{"compound": "Ga4P2AsSb", "space_group": "I-4", "system": "in the Al4P2AsSb lattice", "method": "hybrid DFT (HSE06)", "calculated band gap [eV]": 1.44}
{"compound": "Ag2InGaTe4", "space_group": "I-42m", "method": "HISS", "calculated band gap [eV]": 0.88, "experimental value": "AgGa0.5In0.5Te2 (alloy, I-42d): band gap = 1.12 eV (film, 295 K, optical absorption edge)"}
{"compound": "Y2TeSeF2", "space_group": "C2/m", "system": "+1% biaxial strain in the (010) plane, other dimensions held", "method": "hybrid DFT (HSE06)", "calculated band gap [eV]": 1.60}
{"compound": "Mn2InGe", "space_group": "P4/mmm", "method": "AM05", "calculated band gap [eV]": 0.00}
{"compound": "Ga3AlP2As2", "space_group": "Cm", "method": "DSH", "calculated band gap [eV]": 2.15}
{"compound": "Zn4S2SeTe", "space_group": "I-42m", "method": "hybrid DFT (HSE06)", "calculated band gap [eV]": 2.35}
{"compound": "double perovskite Ba2ScNbO6", "system": "under an applied pressure of 16 GPa", "method": "WC", "calculated band gap [eV]": 2.88}
{"compound": "BeCd3Te3Se", "space_group": "R3m", "method": "PBEsol0", "calculated band gap [eV]": 2.39}
{"compound": "Pd3PtAg2S6", "space_group": "P-3m1", "system": "under an applied pressure of 8 GPa", "method": "TASK", "calculated band gap [eV]": 0.69}
{"compound": "BaCaS2", "space_group": "R-3m", "system": "under biaxial strain of +1.6% in the (0001) plane, other dimensions fixed", "method": "hybrid DFT (HSE06)", "calculated band gap [eV]": 3.11}
{"compound": "rock-salt ZrN", "space_group": "Fm-3m", "system": "(111) in-plane biaxial strain of -1.5%", "method": "HSEsol", "calculated band gap [eV]": 0.00, "experimental value": "unstrained ZrN (Fm-3m): band gap = 0 eV (a metal, no gap)"}
{"compound": "Zr6Si2Al", "space_group": "P-62m", "system": "in the Zr6Ga2Al lattice", "method": "DFT (r2SCAN)", "calculated band gap [eV]": 0.00}
{"compound": "NaCdAsO4", "space_group": "I-4", "system": "on the lattice of NaZnAsO4", "method": "r²SCAN0", "calculated band gap [eV]": 5.29}
{"compound": "Fe6Co3Si2Ge", "space_group": "C2/m", "method": "PBEsol+DMFT", "calculated band gap [eV]": 0.00}
{"compound": "As4S3O", "space_group": "P1", "system": "under biaxial strain of +3% in the (001) plane, other dimensions fixed", "method": "r²SCAN+rVV10", "calculated band gap [eV]": 0.28}
{"compound": "Sc2InAlN4", "space_group": "P3m1", "system": "under an applied pressure of 8 GPa", "method": "hybrid DFT (HSE06)", "calculated band gap [eV]": 2.20}
{"compound": "AuC2N3", "space_group": "Cmcm", "system": "(001) in-plane biaxial strain of +2.4%", "method": "HSE06+D3", "calculated band gap [eV]": 3.80}
{"compound": "β-SeO2", "system": "under biaxial strain of +1.6% in the (001) plane, other dimensions fixed", "method": "HSE06+D3(BJ)", "calculated band gap [eV]": 5.15}
{"compound": "IrNiCuAl", "space_group": "F-43m", "system": "in the IrPtCuAl lattice", "method": "hybrid DFT (HSE06)", "calculated band gap [eV]": 0.00}
{"compound": "NiAuAgIn2", "space_group": "P3m1", "method": "optB88-vdW", "calculated band gap [eV]": 0.00}
{"compound": "Ti2TaNbGe2", "space_group": "P-4m2", "method": "HISS+SOC", "calculated band gap [eV]": 0.00}
{"compound": "BaPb2N2", "space_group": "P-3m1", "system": "in the BaCd2N2 lattice", "method": "BEEF-vdW", "calculated band gap [eV]": 0.32}
{"compound": "Ba2MgO2I2", "space_group": "I4/mmm", "method": "hybrid DFT (HSE06)", "calculated band gap [eV]": 4.69}
{"compound": "LiIrS2", "space_group": "R-3m", "method": "SCAN", "calculated band gap [eV]": 1.42}
{"compound": "K2AgSb", "space_group": "Cmcm", "method": "hybrid DFT (HSE06)", "calculated band gap [eV]": 1.68}
{"compound": "TaWIr6", "space_group": "P-6m2", "method": "rMS-RPBEl", "calculated band gap [eV]": 0.00}
{"compound": "Mg2ZnN2", "space_group": "C2/m", "method": "hybrid DFT (HSE06)", "calculated band gap [eV]": 1.71}
{"compound": "LiAg2SbS4", "space_group": "I-4", "system": "-1% uniaxial deformation along [110]", "method": "mBJ", "calculated band gap [eV]": 1.69}
{"compound": "Mg2CaI6", "space_group": "C2/m", "method": "r²SCAN+rVV10", "calculated band gap [eV]": 3.96}
{"compound": "β-PbO2", "space_group": "P42/mnm", "system": "+1.5% uniaxial strain along [100], other dimensions held", "method": "hybrid DFT (HSE06)", "calculated band gap [eV]": 0.38, "experimental value": "unstrained PbO2 (β, P42/mnm): optical gap = 1.7 eV"}
{"compound": "Mg2GaBiO6", "space_group": "R3", "system": "-1.5% biaxial strain in the (10-10) plane", "method": "GW (G₀W₀@HSE06)", "calculated band gap [eV]": 3.57}
{"compound": "In3Ga3PAs5", "space_group": "Pmm2", "method": "r²SCAN+SOC", "calculated band gap [eV]": 0.36}